compound, symmetry, case, theory, remark, result, observed
cubic CoNi, #221, -, DFT (PBEsol), without LO-TO splitting, top optical phonon 252 cm⁻¹, -
rhombohedral BaCaTe2, #166, -, hybrid DFT (HSE06), -, computed smallest direct gap 2.975 eV, -
Nb3Ru6InGa2, Immm, -, optPBE-vdW, -, density of states within about 0.4 eV of the Fermi level 0.207 states/eV per atom; energy of mixing from NbRu2Ga and NbRu2In in the Fm-3m structure 8.174 meV/atom, -
triclinic Ag4O3S3, #1, under 2.5 GPa, DFT (r2SCAN), -, computed band gap 0.2 eV, -
cubic BaSnSr, #216, -, DFT (PBEsol), doubtful: the gap is so narrow that the bands may be inverted, mean electron mass 1.05 electron masses, -
orthorhombic NTiW, #74, -, DFT-LDA, -, computed band gap 0.0 eV, -
tetragonal plumbic chloride (PbCl4), #121, under 6 GPa, r²SCAN+D3(BJ), -, computed smallest direct gap 1.412 eV, -
rhombohedral Ag3AuSe2, #167, -, hybrid DFT (HSE06), -, computed band gap 1.0 eV, "Ag3AuSe2 (I4132): band gap 0.9 eV (powder, diffuse reflectance)"